Crystal	Space group	Case	Theory	Remark	Result	experimental value
Cd3Zn2S3Te2(1 0 0) surface	I-4m2, tetragonal	6.3 Å thick film	DFT-LDA	-	calculated minimum direct energy gap 0.981 eV	-
BaOsF6	R-3m, rhombohedral	-	PBEsol+SOC	doubtful: the moment doesn't fit the electron count, so bands are partly filled on this k-mesh	highest spin magnetic moment among all atomic sites 1.093 Bohr magnetons; magnitude of the largest atomic orbital magnetic moment 0.398 Bohr magnetons	-
CsLiZrF6	P312, trigonal	Li(i)[0] center, 27-atom supercell	HLE17	-	net spin magnetization integrated over the cell 1 Bohr magnetons; highest spin magnetic moment among all atomic sites 0.763 Bohr magnetons	-
Zr3S2Se4	C2/m, monoclinic	-	GLLB-SC	-	hole effective mass (harmonic mean over directions) 0.539 mₑ	-
Ta3Mo4(0001) surface	R-3m, rhombohedral	19.5 Å thick film	GGA-PBEsol	-	calculated band gap 0.00 eV	-
PtIn2	Fm-3m, cubic	Ta(Pt) center, 1-in-8 replacement	PET-OMAD-S (machine-learned potential)	-	energy of substitution 4.05 eV	-
HfIr2In	I4/mmm, tetragonal	Ir(Hf)[0] center, vs. pure elements, 32 atoms/cell	MS-PBEl	doubtful: it includes the strain energy of another functional's geometry	E_f 3.51 eV	-
Nb2Ir2GaSb	I-42d	-	HSE	-	calculated band gap 0.97 eV	-
InAs(0 0 1) surface	P42/mnm, tetragonal	8.6 Å thick film	mTASK	-	calculated minimum direct energy gap 1.640 eV	bulk InAs (F-43m): band gap = 0.36 eV
VCr8	I4/mmm	(100) surface, 8.5 Å film	r²SCAN	doubtful: a missing or small moment may come from starting with too little spin, or none	surface energy per unit area 4.04 J m-2	-
Ta3Mo2Fe	P4/mmm	-	GGA-PBEsol	-	formation enthalpy -0.17 eV/atom	-
Ga2Te5	C2/m, monoclinic	2D slab, 2 layers thick	PBEsol+D3(BJ)	-	valence band maximum below the vacuum level 4.69 eV	-
ε-FeSi	P213, cubic	Li(Si) center, 1-in-16 replacement	r2SCAN+rVV10	doubtful: the cells may be in different spin or electronic states, so their differences needn't come from the stated change	energy of substitution 1.22 eV	-
MgCd2ZnO4	Cm	In substituting for Mg (site 1 of 2), 1 in 4	PBEsol+D3(BJ)	doubtful: it includes the strain energy of another functional's geometry	energy of substitution 2.45 eV	-
Hf3S2Se3Te	Cm	-	PET-OMAD-S (machine-learned potential)	doubtful: it includes the strain energy of another functional's geometry	formation enthalpy -1.33 eV/atom	-
Hf4ZrC4N	R3m, rhombohedral	Hf(Zr)[0] center, vs. pure elements, 40 atoms/cell	SOGGA	doubtful: it includes the strain energy of another functional's geometry	E_f -0.11 eV	-
AgCu2	I4/mmm, tetragonal	V(Ag)[0] center, 27-atom supercell	HISS	-	DOS near EF (about ±0.4 eV) 0.221 states/eV per atom	-
YHOS	P21/m, monoclinic	-	HSE	-	average volume per atom 15.5 A^3/atom	-
Pd8AgZn2	Immm, orthorhombic	-	PET-OMat-S (machine-learned potential)	without LO-TO splitting	maximum zone-center phonon frequency (no LO-TO splitting) 219 cm^-1	-
Cs2CuAuBr6	I4/mmm, tetragonal	-	PET-OMAD-S+D3(BJ) (machine-learned potential)	-	Hill shear modulus 12.71 GPa; isotropic Young's modulus in the Voigt–Reuss–Hill (VRH) scheme 31.88 GPa; stiffness matrix element C11 42.92 GPa; stiffness matrix element C12 20.66 GPa; stiffness matrix element C13 6.69 GPa; stiffness matrix element C33 42.32 GPa	-
Hf2TiVN4	R-3m	(11-20) surface, 7.7 Å film	GGA-PBEsol	-	average nearest-neighbor distance 2.030 Å; film thickness measured between the outermost atomic centers 6.121 Å; shortest nearest-neighbor distance 1.910 Å	-
SrRu2P2	I4/mmm	neutral Ru-on-P antisite, 25-atom cell, from the pure elements	GGA-PBEsol	-	E_f 4.13 eV	-
α-Ge3N4	-	Cr(Ge) center (site 2 of 2), 1-in-12 replacement	HISS	-	calculated largest gap near EF 3.553 eV; calculated gap between the highest occupied and lowest unoccupied levels 3.553 eV; net spin magnetization integrated over the cell 2 Bohr magnetons; highest spin magnetic moment among all atomic sites 1.701 Bohr magnetons	-
BaCoSi(1 0 0) surface	P4/nmm, tetragonal	7.8 Å thick film	r²SCAN	-	average nearest-neighbor distance 2.518 Å; film thickness measured between the outermost atomic centers 6.527 Å; shortest nearest-neighbor distance 2.186 Å	-